DFT results

compound; space group; system; method; remark; result; experimental value
GaAcO3 (1 2 1) surface; Imma; -; DFT-r2SCAN; -; ionization energy 6.20 eV; -
C3AsN3F8 (2 0 -3) surface; C2/c; -; r2SCAN+rVV10; perhaps lowered by a distortion; specific surface energy 0.14 J m-2; -
zinc-blende GaAs; F-43m; -; SCAN; -; calculated band gap 0.72 eV; band gap = 1.43 eV (sphalerite, at Γ)
InCuGeS4; I-4; -; DFT-HSE06; -; "calculated E_g^dir 2.32 eV; calculated SOC-corrected band gap 2.32 eV"; -
AgRbTe (0 1 0) surface; P-1; -; r2SCAN+rVV10; -; specific surface energy 0.26 J m-2; -
TiPbTeO6; P312; -; DD-r2SCANH with spin-orbit coupling; -; smallest vertical gap relative to the band gap E_g, both from DD-r2SCANH 0.00 eV; -
WTi19Li9Na2B48; R3m; -; DFT-r2SCAN; -; "density ρ 3.57 g/cm^3; energy above the convex hull of competing phases 2 meV atom⁻¹; cohesive energy per atom 6.07 eV per atom; DOS(E_F) 0.13 per eV per atom"; -
Cd6GeTe8 (3 3 1) surface; F-43m; -; r2SCAN+rVV10; -; specific surface energy 0.29 J m-2; -
TiWN4H2; Pm; -; DFT-HSE06; -; calculated E_g^dir 2.19 eV; -
Fe2TiO5; Cmcm; -; r2SCAN+U; -; mean atomic volume 11.5 A^3/atom; volume = 11.32 Å³/atom (diffraction)
CCTO (calcium copper titanium oxide); -; -; DFT-r2SCAN; -; "G-modulus 123 GPa; Young's modulus (Y) 312 GPa"; Young's modulus = 256 GPa (powder, instrumented indentation)
Sc5Mg3N7; R3m; -; DFT-r2SCAN; -; B_0 157 GPa; -
MoIn22ScSe30S6 (3 1 -1) surface; Cm; -; r2SCAN+rVV10; perhaps lowered by a distortion; specific surface energy 0.55 J m-2; -
YHgInS4; Imma; -; DFT-r2SCAN; -; B_0 68 GPa; -
NbCa2TlO6; P21/c; -; DFT-PBEsol; -; "G-modulus 59 GPa; Young's modulus (Y) 155 GPa"; -
CdAl2O4; R-3m; (0001) surface; the study of adsorption in HSE06 (starting from r2SCAN's structures); -; HSE06 adsorption energy of H 1.52 eV; -